Computed values

Task: estimate the PBEsol result for ScInSi2O7 [C2].
Answer: V/N 11.8 Å³ per atom

Task: estimate the rSCAN result for ScInN2 [P4/mmm, #123].
Answer: me* 0.14 m_e

Q: What does PET-OMat-S (machine-learned potential) give for Lu2RhCoC2 [Pmmm, #47] (+0.75% biaxial strain in the (100) plane)?
A: The V/N is 15.1 Å³ per atom.

Task: estimate the PBE result for a sheet of GeBi2Te4 (+1.5% biaxial strain in its plane) (remark: doubtful).
Answer: electron affinity 4.52 eV

Q: What does PW91+U give for LaYO3 [P3m1, #156] (remark: doubtful)?
A: The orientationally averaged effective hole mass (harmonic average) is 1.171 m_e.

Q: What does PBE give for ZnSnO3 [R32]?
A: The V/N is 11.8 Å³ per atom.

Q: What does PBE give for rock salt HfC (+1% uniaxial strain along [001])?
A: The electronic DOS in a window of about ±0.2 eV centered on the Fermi energy is 0.142 states/eV per atom, the ΔE vs. the undeformed cell is 1.776 meV per atom and the applied uniaxial stress (σ > 0 for tension) is 4.528 GPa.

Task: estimate the PBEsol result for GeSi3O8 [P2/m, #10] (+2% biaxial strain in the (001) plane).
Answer: V/N 8.4 Å³ per atom

Task: estimate the LDA result for W3Fe [R-3m, #166].
Answer: theoretical Eg 0.00 eV

Task: estimate the PBEsol result for Fe3Pt2Ni3 [Pmmm] (-0.5% biaxial strain in the (010) plane).
Answer: maximum first-shell bond length around platinum 2.581 angstrom and strain perpendicular to the (010) plane 0.525 %

Q: What does PBE+D3(BJ) give for GeSi5N8 [Pm] (+1% uniaxial strain along [100])?
A: The theoretical direct band gap is 4.060 eV.

Task: estimate the MACE-MPA-0 (machine-learned potential) result for PrTiO2S [P4/mmm, #123] (remark: not the ground state).
Answer: C44 18.20 GPa and ν (Hill average) 0.354

Task: estimate the PBEsol result for Cs4PtPdC4 [P-3m1].
Answer: formation energy 0.00 eV atom⁻¹

Task: estimate the r2SCAN result for Ga2InP3 [P3m1, #156] (-1.5% biaxial strain in the (0001) plane).
Answer: me* 0.12 m_e

Q: What does r2SCAN+rVV10 give for VReS3Se [P3m1, #156]?
A: The electronic DOS in a window of about ±0.4 eV centered on the Fermi energy is 0.523 states/eV per atom, the spin polarisation of the electronic states near the Fermi level is 0.31 % and the maximum spin magnetic moment on a single atom is 0.710 Bohr magnetons.

Task: estimate the PBE result for FeZn3C4 [Immm, #71] (at 8 GPa).
Answer: V/N 9.7 Å³ per atom

Q: What does LDA give for Ge3Sn3N8 [P-6, #174] (remark: doubtful: it includes the strain energy of another functional's geometry)?
A: The formation energy is -0.20 eV atom⁻¹.

Q: What does PBE0@PBE give for SrMg2Bi2 [P-3m1, #164]?
A: The theoretical Eg is 1.74 eV.

Q: What does PBE give for TaNb3Co8 [R3m] (+2% biaxial strain in the (0001) plane)?
A: The electronic DOS in a window of about ±0.4 eV centered on the Fermi energy is 1.601 states/eV per atom, the spin polarisation of the electronic states near the Fermi level is -8.72 %, the maximum spin magnetic moment on a single atom is 0.508 Bohr magnetons and the ⟨σ∥⟩ (tension positive) is 8.121 GPa.

Q: What does rigid-ion Morse (force field) give for ScAlO3 perovskite [Pnma] (-2.4% biaxial strain in the (001) plane)?
A: The ΔE vs. the undeformed cell is 16.09 meV per atom and the ⟨σ∥⟩ (tension positive) is -11.71 GPa.

In experiments on LiCuO (I4/mmm), the volume is 11.50 Å³/atom (diffraction).
Q: What does PBE give for LiCuO [Cmme, #67]?
A: The V/N is 12.7 Å³ per atom.

Q: What does LDA give for TaSbO5 [I4mm, #107] (remark: doubtful)?
A: The me* is 0.99 m_e.

Experimentally, ZnO (P63mc) has a highest zone-centre phonon of 552 cm⁻¹ (the silent B1 mode, at 10 K, by inelastic neutron scattering, on a single crystal).
Q: What does PBE+D3(BJ) give for ZnO [F-43m] (remark: without LO-TO splitting)?
A: The top zone-centre optical mode is 377 cm^-1.

In experiments on GeO2 (rutile, P42/mnm), the optical gap is 5.35 eV (direct-allowed transition).
Task: estimate the HSEsol result for ideal β-cristobalite GeO2.
Answer: theoretical direct band gap 4.938 eV

Task: estimate the HSE06@PBE result for Sn3Ge2SiN8 [Pm, #6] (+0.75% uniaxial strain along [100]).
Answer: theoretical direct band gap 2.014 eV

Task: estimate the PBE+U result for Cs4Mn3CoF12 [R-3m, #166].
Answer: formation energy -2.90 eV atom⁻¹

Measurements on In0.5Ga0.5N (alloy, wurtzite, P63mc) find a band gap of 1.75 eV (film, 295 K, optical absorption).
Task: estimate the HSE06@PBE result for InGaN2 [R-3m, #166] (at 4 GPa).
Answer: theoretical Eg 1.68 eV

Q: What does r2SCAN give for Ga2AlSbAs2 [Cm, #8] (+1% biaxial strain in the (001) plane)?
A: The unit-cell parameter a is 13.80 angstrom, the length of lattice vector b is 4.165 angstrom, the c lattice constant is 5.788 angstrom, the ρ_calc is 4.836 g cm⁻³, the nearest-neighbor distance averaged over all atoms is 2.494 angstrom and the shortest Al–neighbor distance in the first coordination shell is 2.473 angstrom.

Task: estimate the PBE result for Mn5FeSn2 [Amm2] (at 5 GPa).
Answer: electronic DOS in a window of about ±0.2 eV centered on the Fermi energy 0.735 states/eV per atom, spin polarisation of the electronic states near the Fermi level 15.82 % and maximum spin magnetic moment on a single atom 1.623 Bohr magnetons

Q: What does PBE give for RuCoRh [I4mm, #107] (remark: doubtful: it includes the strain energy of another functional's geometry)?
A: The formation energy is 0.13 eV atom⁻¹.

Task: estimate the HSE06 result for SnC3O8 [C2, #5].
Answer: theoretical Eg 4.80 eV

Task: estimate the PET-MAD-S 1.6 (machine-learned potential) result for Cu2GaBS4 [I-4].
Answer: V/N 16.3 Å³ per atom